Sr2AlRhO6 [Fm-3m]; r2SCAN; relative change in magnetic moment per unit volumetric strain, (dM/M)/(dV/V): 0.37; bulk modulus (K): 181 GPa
Ru₅VZr₄ [P4/mmm, #123]; r2SCAN; relative change in magnetic moment per unit volumetric strain, (dM/M)/(dV/V): 1.84; bulk modulus (K): 198 GPa
Ba2Sr8Pd [P-1]; r2SCAN; relative change in magnetic moment per unit volumetric strain, (dM/M)/(dV/V): -0.05; bulk modulus (K): 11.7 GPa
Lu [R-3m]; r2SCAN; relative change in magnetic moment per unit volumetric strain, (dM/M)/(dV/V): 0.35; bulk modulus (K): 46.2 GPa; vs lab value: Lu (P63/mmc): bulk modulus = 47.6 GPa (CRC handbook value)
Tb2Mn3Si5 [P4/mnc]; r2SCAN (remark: 4f moments left out); relative change in magnetic moment per unit volumetric strain, (dM/M)/(dV/V): 2.40; bulk modulus (K): 104 GPa
Al₂HfSc₅ [Pbam, #55]; r2SCAN; relative change in magnetic moment per unit volumetric strain, (dM/M)/(dV/V): 1.76; bulk modulus (K): 69.5 GPa
PtPd₄MnP [P4/mmm, #123]; r2SCAN; relative change in magnetic moment per unit volumetric strain, (dM/M)/(dV/V): 0.20; bulk modulus (K): 182 GPa
V3Ru4Ge [Pmmm]; r2SCAN; relative change in magnetic moment per unit volumetric strain, (dM/M)/(dV/V): 3.90; bulk modulus (K): 251 GPa
In₂Ti₅Mg [Amm2, #38]; r2SCAN; relative change in magnetic moment per unit volumetric strain, (dM/M)/(dV/V): 0.62; bulk modulus (K): 91.8 GPa
Tb2Ni3B6 [Cmmm]; r2SCAN (remark: 4f moments left out); relative change in magnetic moment per unit volumetric strain, (dM/M)/(dV/V): 4.02; bulk modulus (K): 196 GPa
Gd [Fm-3m, #225]; r2SCAN; relative change in magnetic moment per unit volumetric strain, (dM/M)/(dV/V): 0.10; bulk modulus (K): 33.7 GPa; vs lab value: Gd (hexagonal, P63/mmc): bulk modulus = 37.9 GPa
CdCu₂Gd₂ [P4/mbm, #127]; r2SCAN; relative change in magnetic moment per unit volumetric strain, (dM/M)/(dV/V): 0.13; bulk modulus (K): 70.1 GPa